First-principles data

According to MACE-MPA-0 (machine-learned potential), Mg2CdZnO4 [P4/mmm] (-1% isotropic strain within the (100) plane) (remark: without LO-TO splitting) has a highest optical phonon frequency at Γ of 560 cm⁻¹.
At the GGA-PBE level, Cs2Ni2Cl3I3 [Cm] (-1% uniaxial strain parallel to [001]) shows a net magnetic moment μ of 0.4 Bohr magnetons per atom.
According to AM05+SOC, CsCl-type SiRu (+0.8% isotropic strain within the (001) plane) (remark: doubtful) has a D(E) averaged from about 0.2 eV below to about 0.2 eV above EF of 0.116 states/eV per atom.
According to AIREBO (force field), a 2D sheet of C (+1% in-plane uniaxial strain perpendicular to the shortest lattice vector) (remark: without LO-TO splitting) has a highest optical phonon frequency at Γ of 1788 cm⁻¹.
According to GGA-PBEsol, ZrCoBi [F-43m] (-1.5% uniaxial strain along [110]) has a density ρ of 10.37 g cm⁻³, an avg. NN distance rNN of 2.635 Å, a minimum first-shell distance around Bi of 2.643 Å, a maximum first-shell bond length around bismuth of 2.664 Å and a mean strain normal to the load axis of 0.463 %.
According to r²SCAN, Co2NiSi6 [I4/mmm] (+2% uniaxial strain parallel to [110]) has a calculated energy band gap of 0.0 eV.
At the PBE+D3(BJ) level, NbSeTe [P3m1] shows a mean atomic volume of 23 Å3/atom.
According to r²SCAN, rock-salt SrO [Fm-3m] has a density ρ of 5.010 g cm⁻³, an avg. NN distance rNN of 2.580 Å, an a-axis lattice constant of 5.160 Å and a mean bond length between the Sr site and its 6 nearest neighbours of 2.580 Å. When SrO (Fm-3m) is measured, the density is 5.1 g/cm³ (cubic, 298 K) and a = 5.14 Å (rock salt, 298 K).
At the r²SCAN level, PdNi3Si8 [Cmmm] shows a calculated energy band gap of 0.0 eV.
According to GGA-PBEsol, WSnSi [Cm] has an enthalpy of formation of 0.1 eV atom⁻¹.
According to PBE+D3(BJ), HfTe2 [P-3m1] has a density ρ of 8.406 g cm⁻³, an avg. NN distance rNN of 2.870 Å, an a-axis lattice constant of 3.883 Å, a lattice constant c of 6.561 Å and a mean bond length between the Te site and its 3 nearest neighbours of 2.870 Å. Measurements on HfTe2 (P-3m1) find a = 3.951, c = 6.658 Å.
At the GGA-PBE level, NbWO4 [I-4m2] (remark: doubtful: it includes the strain energy of another functional's geometry) shows an enthalpy of formation of -2.1 eV atom⁻¹.
According to LAK, phosgenite-type Pb2CO3Br2 (external pressure of 2.5 GPa) has a harmonic average of the effective mass of holes over crystal directions of 0.815 m_e.
According to LDA, a 2D sheet of ZrSn3S8 (ε_biax = +1.2% in plane) has an ionization potential (IP) of 6.9 eV.
According to LDA, ordered TiS1.5Se0.5 [P3m1] has an enthalpy of formation of -1.5 eV atom⁻¹.
According to GGA-PBE, TiSiO4 [F-43m] has a shear modulus (VRH average) of 25.74 GPa, a Hill-averaged Young's modulus of 71.70 GPa, a Hill-averaged Poisson ratio of 0.393, a longitudinal sound speed in the polycrystalline material of 8.870 km s⁻¹ and a polycrystalline shear wave velocity of 3.731 km s⁻¹.
At the r²SCAN level, Sr3HfTi2O9 [P4/mmm] (external pressure of 7.5 GPa) shows an average electron effective mass of 0.64 m_e.
According to r²SCAN, YbZrWO6 [P4mm] (remark: doubtful: it includes the strain energy of another functional's geometry) has an enthalpy of formation of -3.0 eV atom⁻¹.
According to HSEsol, TaVSn2S6TeSe [P3m1] (+0.8% isotropic strain within the (0001) plane) has a highest spin magnetic moment among all atomic sites of 1.638 μ_B.
At the MACE-MPA-0 (machine-learned potential) level, MnFeNi2 [C2/m] (+1% uniaxial strain parallel to [100]) (remark: not the ground state) shows a strain energy of 1.067 meV atom⁻¹ and a uniaxial stress (tension positive) of 2.955 GPa.
According to GGA-PBEsol, La2LuAlO6 [C2/m] has a calculated lowest direct band-gap energy E_dir of 3.851 eV.
According to r²SCAN, Ni6BPb2 [P-62m] has a mean atomic volume of 13 Å3/atom.
At the LAK level, SnSi4C5 [R3m] (-1.5% biaxial strain in the (0001) plane) shows a calculated energy band gap of 1.3 eV.
At the PET-MAD-S 1.6 (machine-learned potential) level, AgAsF4 [Cmmm] shows an enthalpy of formation of -1.7 eV atom⁻¹.